Calculated properties

crystal  symmetry  case  theory  remark  result  measured
Ga4NP2As  #8  Si-on-N substitution (SiN), substituted fraction x = 1/4  PET-OMAD-S+D3(BJ) (machine-learned potential)  -  substitution energy 1.12 eV  -
ScY4S4  #87  (100) facet, 8.4 Å thick film  r²SCAN+SOC  -  density of states within about 0.2 eV of the Fermi level 0.555 states/eV per atom  -
InSc3Y2N6  #5  As-on-N substitution (AsN) (site 1 of 3), substituted fraction x = 1/18  PET-OMat-S (machine-learned potential)  -  substitution energy 3.52 eV  -
SnMgYb  #157  neutral Sn vacancy (VSn) (next to 3 Mg and 6 Yb), 27 atoms/cell  DFT-PBEsol  -  calculated gap between filled and empty levels 0.000 eV  -
RhNi5Cr2  #139  -  PET-OMat-S (machine-learned potential)  -  elastic Debye temperature 496.6 K  -
VMg4O5  #87  -  hybrid DFT (HSE06)  not the ground state  lattice constant a 6.677 Å; lattice constant c 4.242 Å; density 4.006 g/cm³; mean distance to the nearest neighbour 2.087 Å; shortest distance between two atoms 2.079 Å  -
AlZn  #123  Cd-on-Zn substitution (CdZn), substituted fraction x = 1/16  DFT (r2SCAN)  -  density of states within about 0.4 eV of the Fermi level 0.313 states/eV per atom  -
TiNaCs2Br6  #225  (110) facet, 7.7 Å thick film  DFT (r2SCAN)  -  mean distance to the nearest neighbour 2.842 Å; distance between the film's outermost nuclei 7.350 Å; shortest distance between two atoms 2.486 Å  -
Hf2CN  #129  (100) facet, 6.4 Å thick film  HSE03+SOC  doubtful: it includes the strain energy of another functional's geometry  surface energy 3.51 J/m²  -
GeSe2  #122  Ti-on-Ge substitution (TiGe), substituted fraction x = 1/16  DFT (r2SCAN)  -  substitution energy -2.03 eV  -
Ti6CN  P-31c  neutral Ti vacancy, 48-atom cell  r²SCAN+rVV10  -  density of states within about 0.4 eV of the Fermi level 0.857 states/eV per atom  -
IrMnSrP2  #119  (100) facet, 3.9 Å thick film  r²SCAN+SOC  -  net magnetic moment 0.79 μB per atom  -
MgCdZn4Te6  Pmm2  neutral Te interstitial, 24-atom cell, from the pure elements  DFT (r2SCAN)  -  formation energy 2.17 eV  -
AlIn4P4Sb  #8  -  MACE-MPA-0 (machine-learned potential)  -  formation energy -0.22 eV per atom  -
ScSb5Se3Te6  Cm  -  MACE-MPA-0+D3(BJ) (machine-learned potential)  without LO-TO splitting  highest zone-center phonon frequency 206 cm⁻¹  -
HgCdMg2Te4  #156  (11-20) facet, 9.2 Å thick film  hybrid DFT (HSE06)  -  electron affinity 3.56 eV  -
Ni4Pd3Co  #6  neutral Ni vacancy (VNi) (site 4 of 4), 32-atom supercell, referenced to the pure elements  DFT-PBEsol  -  formation energy 1.36 eV  -
Sc2Hf3ZrZn6  I4mm  -  r²SCAN+SOC  -  density of states within about 0.4 eV of the Fermi level 0.621 states/eV per atom  -
Nb2HfSr3O9  #123  neutral O vacancy (VO) (site 2 of 4), 30 atoms/cell  DFT-PBEsol  -  density of states within about 0.4 eV of the Fermi level 0.210 states/eV per atom  -
Nb6AsPS12  Pm  -  DFT (r2SCAN)  -  density of states within about 0.4 eV of the Fermi level 0.422 states/eV per atom  -
Sn3Ni2RhSc3  -  thin (10-10)-oriented layer, approximately 13 Å thick, indexed in the ordered unit cell, with Hf on the outermost Sc sites  DFT-PBEsol  -  density of states within about 0.2 eV of the Fermi level 0.638 states/eV per atom  -
PtLi2O3  #12  (010) facet, 9.0 Å thick film  hybrid DFT (HSE06)  doubtful: it includes the strain energy of another functional's geometry  surface energy 3.30 J/m²  -
Ga2W5Nb  #115  -  SevenNet-l3i5 (machine-learned potential)  -  bulk modulus 239 GPa  -
Zn4KP3  #166  -  hybrid DFT (HSE06)  -  lattice constant a 4.046 Å; lattice constant c 34.43 Å; density 4.017 g/cm³; mean distance to the nearest neighbour 2.508 Å; shortest distance between two atoms 2.365 Å  a = 4.045, c = 34.184 Å (200 K, diffraction)
AgBa2  #157  Pd-on-Ag substitution (PdAg) (site 1 of 2), substituted fraction x = 1/9  DFT (r2SCAN)  -  density of states within about 0.4 eV of the Fermi level 1.069 states/eV per atom  -
GaCoRhNb  #216  Zn-on-Ga substitution (ZnGa), substituted fraction x = 1/8  PET-OMat-S (machine-learned potential)  -  substitution energy 0.28 eV  -
InLi2RbCl6  #148  (11-20) facet, 12.7 Å thick film  HSEsol+SOC  -  electron affinity 3.55 eV  -
Bi3Sc2SbTe9  #1  neutral Sb antisite on the Bi site (SbBi) (site 3 of 3), 30-atom supercell, referenced to the pure elements  r²SCAN+D3(BJ)  -  formation energy 0.30 eV  -
SnTiS3Se  #44  -  DFT (r2SCAN)  -  lattice constant a 7.039 Å; lattice constant b 7.521 Å; lattice constant c 10.41 Å; density 4.119 g/cm³; mean distance to the nearest neighbour 2.496 Å; shortest distance between two atoms 2.428 Å  -
AuLaAs  #156  (11-20) facet, 8.8 Å thick film  DFT-PBEsol  -  surface energy 0.99 J/m²  -
In6PtSr2  #164  (10-10) facet, 11.2 Å thick film  DFT-PBEsol  -  surface energy 0.56 J/m²  -
Zr5Si2As  #69  neutral interstitial N atom (N_i), 32-atom supercell, referenced to the pure elements  DFT (LDA)  doubtful: it includes the strain energy of another functional's geometry  formation energy -3.38 eV  -